DFT results

Al<sub>3</sub>P<sub>2</sub>Sb (I-4m2), +1.6% (001) biaxial strain by DFT (PBEsol) (remark: doubtful) => average κ<sub>L</sub> at 300 K 25.06 W/mK, κ<sub>L</sub> perpendicular to c at 300 K 30.69 W/mK, c-axis component of the lattice thermal conductivity tensor at 300 K 13.80 W/mK, orientation-averaged phonon thermal conductivity at 300 K for isotopically pure material 25.38 W/mK
layered LiCoO2 (R-3m), at 1.5 GPa by PET-MAD-S 1.6 (machine-learned potential) => average κ<sub>L</sub> at 300 K 26.93 W/mK, κ<sub>L</sub> perpendicular to c at 300 K 36.41 W/mK, c-axis component of the lattice thermal conductivity tensor at 300 K 7.968 W/mK, orientation-averaged phonon thermal conductivity at 300 K for isotopically pure material 27.44 W/mK [lab value: LiCoO2 (R-3m) at ambient pressure: thermal conductivity 4 W/(m K) (polycrystal, 280 K, steady-state)]